1. BaPSe3 (space group P21/c), (010) surface, 12.2 Å film: GGA-PBEsol (remark: doubtful: it includes the strain energy of another functional's geometry) surface energy per unit area 0.45 J m-2
2. orthorhombic MoZrS4 (space group Pmmn), Lu_{Zr} defect, 1 of 4 replaced: GGA-PBEsol (remark: doubtful: it includes the strain energy of another functional's geometry) substitution energy E_sub 0.84 eV
3. rhombohedral ScSbSe2Te (space group R3m), two-dimensional structure, 1 layer thick: DFT-LDA (remark: doubtful: it includes the strain energy of another functional's geometry) heat of formation -0.84 eV atom⁻¹
4. WSeS (space group P3m1): HSE calculated widest gap in the density of states around E_F 1.326 eV, calculated E_LUMO − E_HOMO 1.326 eV [observed: WSeS (R3m): optical gap 1.77 eV (film, 1 layer, 295 K, micro-photoluminescence peak)]
5. wurtzite GaAs (space group P63mc): PBE+D3(BJ) calculated direct gap E_g,dir 0.340 eV [observed: GaAs (zincblende, F-43m): band gap 1.43 eV]
6. rhombohedral Fe2O3(0001) (space group R-3c), film 6.6 angstroms in thickness: GGA-PBEsol magnetic moment 0.93 μ_B/atom
7. orthorhombic NiFeB2 (space group Amm2), Cu_{Ni} defect, 1 of 6 replaced: MACE-MPA-0 (machine-learned potential) substitution energy E_sub 0.94 eV
8. tetragonal SrTiO3 (space group I4/mcm): GGA-PBEsol (remark: doubtful) hole conductivity effective mass (directional harmonic mean) 1.498 m0
9. orthorhombic FeMnSeTe (space group Pmm2), two-dimensional structure, 1 layer thick: PBE+D3(BJ) magnetic moment 0.94 μ_B/atom
10. AlNb2C MAX phase(10-10) (space group P63/mmc), film 10.8 angstroms in thickness: r²SCAN vacuum work function 4.06 eV
11. cubic MgTe(110) (space group F-43m), film 16.1 angstroms in thickness: DFT-LDA ionization potential 6.00 eV
12. trigonal Te(0001), film 7.9 angstroms in thickness: GGA-PBE surface energy per unit area 0.57 J m-2
13. monoclinic AlGaIn2As3P(010) (space group Cm), film 10.3 angstroms in thickness: r2SCAN+D3(BJ) calculated direct gap E_g,dir 1.476 eV
14. orthorhombic AlNi2Y2(100) (space group Immm), film 8.3 angstroms in thickness: GGA-PBEsol density of states within about 0.2 eV of the Fermi energy 0.882 states/eV per atom
15. wurtzite AlSb(10-10) (space group P63mc), film 11.3 angstroms in thickness: HSE06@PBE calculated direct gap E_g,dir 1.631 eV [observed: bulk AlSb (F-43m): smallest direct gap 2.2 eV]
16. SiO2 (space group I41/amd), (100) surface, 7.0 Å film: HSE06@PBE calculated band gap 6.42 eV [observed: bulk SiO2 (amorphous, fused silica): band gap 9.0 eV (298 K)]
17. WMoS4 (space group Pmma), In substituting for Mo, 1 in 4: PBE+D3(BJ) substitution energy E_sub 5.58 eV
18. Sn3SiC4 (space group P-43m): GGA-PBE incompressibility 142 GPa
19. hexagonal SnGe(11-20) (space group P63mc), 4.3 Å thick hydrogen-passivated film: PW91 E_vac − E_CBM 2.93 eV
20. monoclinic ZrO2(010), film 7.9 angstroms in thickness: GGA-PBE calculated band gap 2.04 eV [observed: bulk ZrO2 (P21/c): band gap 5.5 eV]
21. monoclinic HfY2SiO7 (space group Cm): MACE-MPA-0 (machine-learned potential) polycrystalline shear modulus in the Voigt-Reuss-Hill approximation 36.30 GPa, Young's modulus E in the Hill approximation 97.72 GPa, ν_VRH 0.346, polycrystalline longitudinal sound velocity 5.542 km/s, aggregate shear-wave velocity V_S 2.688 km/s, Debye temperature Θ_D from the average sound velocity 365.3 K
22. tetragonal Ag2BaAs2(100) (space group I4/mmm), film 6.7 angstroms in thickness: GGA-PBEsol vacuum work function 3.63 eV
23. hexagonal CoW(11-20) (space group P-6m2), film 6.7 angstroms in thickness: EAM (force field) surface energy per unit area 2.47 J m-2
24. monoclinic MoW3Si8 (space group P2/m), V_{Si}^{×} defect (site 1 of 4), 24 atoms per supercell: SCAN density of states within about 0.4 eV of the Fermi energy 0.357 states/eV per atom